M'-type LuTaO4 by Boltzmann equation in r2SCAN -> ratio of coherence conductivity κ_c to total lattice thermal conductivity κ_L at 300 K (BTE with the r2SCAN functional) 7.07 %, max-to-min anisotropy ratio of the phonon thermal conductivity at 300 K from r²SCAN BTE calculations 2.05, smallest principal value of the lattice thermal conductivity tensor at 300 K calculated with the r²SCAN functional 2.99 W/m-K, average phonon broadening relative to mode frequency at 300 K from the BTE with the r2SCAN functional 2.28 %, direction-averaged lattice contribution to the thermal conductivity at 300 K from Boltzmann transport theory at the r2SCAN level 4.81 W/m-K
TmBi2O4Cl (001) (P4/mmm) by r2SCAN+rVV10 -> surface formation energy 0.56 J m-2
KCrO3F (P1) by the Bethe-Salpeter equation for an X-ray absorption spectrum (on r2SCAN's bands) (remark: at one of O's 6 sites) -> O K-edge XANES first-peak cross section (BSE) 2.94 Mb
Ba3Pd6Tl5 (Immm) by DFT (r2SCAN) -> ΔH_f -0.51 eV atom⁻¹
GdRuPO (P4/nmm) by DFT (r2SCAN) -> volumetric mass density 7.95 g/cc, formation energy ΔE_cp relative to the most competing phases -78 meV per atom, cohesive energy per atom 6.33 eV atom⁻¹, Fermi-level density of states 0.30 per eV per atom
Bi3TeSe2 (0001) (P-3m1) by r2SCAN+rVV10 -> surface formation energy 0.15 J m-2
BaCaZnP2 (Cmc21) by r2SCAN+rVV10 -> magnetic moment 0.00 μB per atom
Ba4SnSb (I4mm) by r2SCAN+rVV10 (remark: the magnetic order is undecided) -> maximum local magnetic moment 0.09 μ_B, net magnetization 0.03 T, magnitude of the spin polarisation P at the Fermi energy 10 %
LaMg2Bi2 (P-3m1), (0001) surface by DFT-PBEsol -> surface formation energy 0.51 J m-2
SrPtAs (P63/mmc), (10-13) surface by r2SCAN+rVV10 -> surface formation energy 1.07 J m-2
Rh8Sn (I4/mmm) by DFT (r2SCAN) (remark: the magnetic order is undecided) -> maximum local magnetic moment 0.30 μ_B, net magnetization 0.19 T, magnitude of the spin polarisation P at the Fermi energy 5 %, magnetic energy difference ΔE = E_other − E_FM (lowest-energy other order) 4 meV per magnetic atom
SrTb2Se4 (Pnma) by DFT (r2SCAN) -> bulk elastic modulus 54 GPa
Rb6AlSb3 (P2_1/m) by r2SCAN+rVV10 -> cell volume per atom 39.7 Å^3/atom; vs measured: volume 40.44 Å³/atom (diffraction)
scheelite-type NdAsO4 by DFT (r2SCAN) -> r2SCAN electronic dielectric constant 3.71
Cu5Au (Cmmm) by r2SCAN+rVV10 -> ΔH_f -0.02 eV atom⁻¹
Pt5ZnP (P4/mmm), (112) surface by DFT (r2SCAN) -> work function Φ 5.28 eV